Sn3Hg2PbS6 (P-31m) by r2SCAN meta-GGA => density of states N(E) averaged over approximately EF ± 0.4 eV 0.263 states/eV per atom, highest Gamma-point phonon wavenumber of the calculated cell 292.1 cm⁻¹
wurtzite AlN (P63mc), +2% uniaxial strain along [0001] by PET-OMAD-S (machine-learned potential) => strain energy 4.202 meV atom⁻¹, stress along the uniaxial loading direction (positive for tension) 6.479 GPa
ordered Mg₀.₂Cd₀.₄Hg₀.₄Se (I4̄m2, #119), uniaxial strain ∥ [110]: -3.6%, transverse dimensions constant by vdW-DF => strain energy 6.504 meV atom⁻¹, stress along the uniaxial loading direction (positive for tension) -1.863 GPa
KLaS2 (R-3m) by DFT (PBEsol) => lattice constant a 4.243 angstrom, cell length c 21.68 angstrom, mass density 3.568 g/cm^3, mean NN distance 2.966 angstrom, mean La–neighbor distance (6 nearest neighbors) 2.879 angstrom [lab value: a = 4.265 Å (X-ray diffraction)]
GdKTe₂ (R3̄m, #166), under uniaxial strain of -0.8% in the [0001] direction by r2SCAN meta-GGA => magnetization M 1.75 μB per atom
Ti2RuMoN2 (Imm2) by HSE06 hybrid DFT => formation energy from the elements -0.85 eV/atom
3C-SiC (F-43m) by HSEsol => calculated Eg (direct) 5.687 eV [lab value: smallest direct gap 6.0 eV (3C, 298 K)]
delafossite silver aluminium oxide (R3̄m, #166), (101̄0) plane strained biaxially by +1.6% by r2SCAN meta-GGA => ε(0) 10.3